DFT results

formula	symmetry	measured	theory	ΔE_f [eV per atom]
orthorhombic BaSi2O5	-	formation enthalpy = -609 kcal/mol, or -3.301 eV/atom (298 K)	BLYP	-3.02
delta-CsPbI3	Pnma	formation enthalpy = -538.9 kJ/mol (solution calorimetry in DMSO)	HSE06+D3	-1.15
NbFeSb	F-43m	-	r2SCAN+rVV10	-0.27
layered LiCoO2	R-3m	formation enthalpy = -1.761 eV/atom (powder, 300 K)	LAK	-1.82
matlockite-type PbBrF	-	-	HSE06, corrected for spin-orbit coupling	-1.60
NZP-type RbTi2(PO4)3	-	-	BLYP	-2.60
Cs2PdSe8	I4_1/acd	-	HSEsol	-0.59
Ti2SnC MAX phase	-	-	LAK	-0.65